formula; symmetry; system; observed; theory; remark; result
Zn3WN4; Pmn21; -; -; evGW0 from r2SCAN; -; evGW0 direct band gap 4.21 eV
Al1 Tb2 Te1; Cmcm; -; -; HSE06; 4f levels left out; computed E_gap 0.00 eV
Ba1 Ge2 Mg4; Cmmm; -; -; PBEsol; -; average volume per atom 23.8 Å³/atom
Bi1 Pt1 Sb1 (100); P2_13; -; -; r2SCAN+rVV10; -; surface energy γ 0.92 J/m2
Al2 Ge2 Rb1; I4/mmm; -; -; r2SCAN; -; computed E_gap 0.00 eV
Ca1 I1 In1 O6; P-31c; -; -; HSE06; -; computed E_gap 4.29 eV
La7 N16 O8 Sc1 Ta8; P1; -; -; HSE06; -; formation energy per atom -2.01 eV/atom
tungsten digermanide (WGe2); Pnma; (210)-oriented surface; -; r2SCAN; -; surface energy γ 1.94 J/m2
Au3 K2; Immm; -; volume 27.04 Å³/atom (diffraction); r2SCAN; -; average volume per atom 27.0 Å³/atom
Bi1 Ca1 Rh1 (210); Pnma; -; -; r2SCAN+rVV10; -; surface energy γ 1.02 J/m2
LaGeSi; I41md; -; -; r2SCAN; -; net spin moment 0.00 Bohr magnetons per atom
Na3Li; Immm; -; -; r2SCAN; -; formation energy per atom 0.03 eV/atom